| Crystal | Symmetry | System | Theory | Remark | Result | lab value |
|---|---|---|---|---|---|---|
| MgCd₂ZnO₄ | Amm2 | - | DFT (PBEsol) | - | formation enthalpy -1.5 eV atom⁻¹ | - |
| Tl₂ICl | Amm2 | +0.5% (001) biaxial strain | DFT-LDA | without LO-TO splitting | ω_max(Γ) 117 cm⁻¹ | - |
| HgZn₃Se₂Te₂ | P3m1 | +3% strain applied along the [112̄0] axis | Stillinger-Weber (force field) | - | average volume per atom 27 Å³ per atom | - |
| ZnAlInTiO₆ | R3 | - | DFT-LDA | - | electron band mass 0.69 mₑ | - |
| Ta₅Pt | Cmmm | - | HSE06 hybrid DFT | - | D(E) averaged from about 0.2 eV below to about 0.2 eV above EF 0.612 states/eV per atom | - |
| LiHg2AlSe4 | I-4 | +2% biaxial strain in the (110) plane | r2SCAN meta-GGA | - | c lattice constant 12.15 angstrom; density 5.855 g/cm³; mean distance to the closest neighbouring atom 2.499 angstrom; minimum first-shell coordination distance d_min of Se 2.406 angstrom; longest Se–X distance (X = first-shell neighbor) 2.717 angstrom; strain component in the direction normal to (110) -1.469 % | - |
| modderite (CoAs) | - | - | r²SCAN+rVV10 | - | calculated bandgap energy 0.0 eV | band gap = 0 eV (metallic, no gap) |
| NaHgSbO₄ | I4̄ | - | MACE-MPA-0 (machine-learned potential) | doubtful: it relaxed to a cell whose proportions differ from the given one's by over 8% | single-crystal elastic constant C44 9.39 GPa; isotropic Poisson ratio (VRH) 0.399; polycrystalline longitudinal sound velocity 2.821 km s⁻¹; shear sound speed (polycrystalline) 1.155 km s⁻¹; Debye characteristic temperature from elastic data 144.5 K | - |
| K₃TlF₄ | Pm3̄m | - | HSE06+BSE | - | binding energy of the lowest zero-momentum exciton 1.091 eV; EX (lowest bright state) 4.114 eV; n at 589 nm including e–h interaction 1.823 | - |
| IrPTe | Pmn2₁ | - | DFT (PBEsol) | - | average volume per atom 19 Å³ per atom | - |
| YPtAs | P-6m2 | - | r2SCAN meta-GGA | - | formation enthalpy -1.4 eV atom⁻¹ | - |
| Cd₄ZnSTe₄ | R3m | - | PET-MAD-S 1.6 (machine-learned potential) | - | average volume per atom 32 Å³ per atom | - |
| La₂PbSnO₆ | R3̄ | - | HSE06+BSE | - | n at 589 nm including e–h interaction 2.321 | - |
| Ni2B | I4/mcm | -2.4% uniaxial strain along [001] | HSE06 hybrid DFT | - | average volume per atom 8 Å³ per atom | unstrained Ni2B (I4/mcm): volume = 8.82 Å³/atom (diffraction) |
| InS | Fm-3m | - | PET-OMat-S (machine-learned potential) | doubtful: it includes the strain energy of another functional's geometry | energy per atom referenced to the R3̄m structure 126.0 meV per atom | - |
| MgZrRh | P4/nmm | - | DFT (PBEsol) | - | D(E) averaged from about 0.4 eV below to about 0.4 eV above EF 0.590 states/eV per atom | - |